Calculations on xifengite (Fe$_5$Si$_3$) with r²SCAN+rVV10 yield a largest atomic magnetic moment of 2.44 Bohr magnetons, a magnetic polarization J of 0.00 T, a magnitude of the spin polarisation of the Fermi-level density of states of 0.00 % and an energy of the lowest non-ferromagnetic order relative to the ferromagnetic state of -10 meV per magnetic atom. As measured, it has an ordered moment of 1.05 μB (D8_8 (Mn5Si3 type), for Fe, 0 K, 4d site) and a saturation magnetisation of 0.75 T.
With r2SCAN meta-GGA, we obtain for tetragonal SmFe4Al8 (space group I4/mmm) (remark: 4f moments left out; the magnetic order is undecided) a largest atomic magnetic moment of 2.05 Bohr magnetons, a magnetic polarization J of 0.44 T, a magnitude of the spin polarisation of the Fermi-level density of states of 43 % and an energy of the lowest non-ferromagnetic order relative to the ferromagnetic state of 4 meV per magnetic atom.
Calculations on cubic RhPt$_7$ (space group Fm-3m) with r2SCAN meta-GGA yield a largest atomic magnetic moment of 0.80 Bohr magnetons, a magnetic polarization J of 0.31 T and a magnitude of the spin polarisation of the Fermi-level density of states of 12 %.
With HSE06 hybrid DFT, we obtain for Mn2Mo3O8 (space group P63mc) a largest atomic magnetic moment of 4.20 Bohr magnetons, a magnetic polarization J of 0.00 T and an energy of the lowest non-ferromagnetic order relative to the ferromagnetic state of -22 meV per magnetic atom. Measurements on it find an ordered moment of 4.2 μB (for Mn, 2 K, neutron powder diffraction).
With DFT (PBEsol), we obtain for tetragonal Sc$_6$Co$_5$ (space group I4/mmm) (remark: the magnetic order is undecided) a largest atomic magnetic moment of 0.58 Bohr magnetons, a magnetic polarization J of 0.10 T, a magnitude of the spin polarisation of the Fermi-level density of states of 47 % and an energy of the lowest non-ferromagnetic order relative to the ferromagnetic state of 1 meV per magnetic atom.
With r2SCAN meta-GGA, we obtain for tetragonal Fe$_3$Co$_5$ (space group P4/mmm) a largest atomic magnetic moment of 3.06 Bohr magnetons, a magnetic polarization J of 2.32 T, a magnitude of the spin polarisation of the Fermi-level density of states of 54 % and an energy of the lowest non-ferromagnetic order relative to the ferromagnetic state of 136 meV per magnetic atom.
Calculations on monoclinic GdLu$_3$S$_6$ (space group P2$_1$/m) with r2SCAN meta-GGA (remark: the magnetic order is undecided) yield a largest atomic magnetic moment of 6.99 Bohr magnetons, a magnetic polarization J of 0.37 T and an energy of the lowest non-ferromagnetic order relative to the ferromagnetic state of 0.0 meV per magnetic atom.
With r2SCAN meta-GGA, we obtain for Nd5Ni2Bi (space group I4/mcm) (remark: 4f moments left out) a largest atomic magnetic moment of 0.07 Bohr magnetons and a magnetic polarization J of 0.02 T.
With r²SCAN+rVV10, we obtain for orthorhombic HfVGa (space group Imma) a largest atomic magnetic moment of 1.56 Bohr magnetons, a magnetic polarization J of 0.06 T, a magnitude of the spin polarisation of the Fermi-level density of states of 7 % and an energy of the lowest non-ferromagnetic order relative to the ferromagnetic state of -71 meV per magnetic atom.
With r2SCAN meta-GGA, we obtain for La3Si4 (space group Immm) (remark: the magnetic order is undecided) a largest atomic magnetic moment of 0.10 Bohr magnetons, a magnetic polarization J of 0.04 T and a magnitude of the spin polarisation of the Fermi-level density of states of 23 %.
With HSE06 hybrid DFT, we obtain for CaGd7Ni8O16 (space group P-1) (remark: the magnetic order is undecided) a largest atomic magnetic moment of 6.88 Bohr magnetons, a magnetic polarization J of 0.91 T and an energy of the lowest non-ferromagnetic order relative to the ferromagnetic state of -11 meV per magnetic atom.
With r²SCAN+U, we obtain for triclinic Li$_4$Ti$_2$V$_3$O$_{10}$ (space group P-1) a largest atomic magnetic moment of 1.77 Bohr magnetons, a magnetic polarization J of 0.00 T and an energy of the lowest non-ferromagnetic order relative to the ferromagnetic state of -13 meV per magnetic atom.
With r²SCAN+rVV10, we obtain for orthorhombic CuRuO$_4$ (space group Pnc2) a largest atomic magnetic moment of 1.04 Bohr magnetons, a magnetic polarization J of 0.00 T and a magnitude of the spin polarisation of the Fermi-level density of states of 0.00 %.
Calculations on HfReMn (space group Amm2) with r2SCAN meta-GGA yield a largest atomic magnetic moment of 2.99 Bohr magnetons, a magnetic polarization J of 0.00 T, a magnitude of the spin polarisation of the Fermi-level density of states of 0.00 % and an energy of the lowest non-ferromagnetic order relative to the ferromagnetic state of -92 meV per magnetic atom.
Calculations on monoclinic KGdCuO$_3$ (space group P2$_1$/m) with r²SCAN+U+rVV10 yield a largest atomic magnetic moment of 6.84 Bohr magnetons, a magnetic polarization J of 0.00 T and an energy of the lowest non-ferromagnetic order relative to the ferromagnetic state of -6 meV per magnetic atom.
Calculations on Cr2AlB2 (space group Cmmm) with r2SCAN meta-GGA yield a largest atomic magnetic moment of 0.76 Bohr magnetons, a magnetic polarization J of 0.00 T, a magnitude of the spin polarisation of the Fermi-level density of states of 0.00 % and an energy of the lowest non-ferromagnetic order relative to the ferromagnetic state of -5 meV per magnetic atom.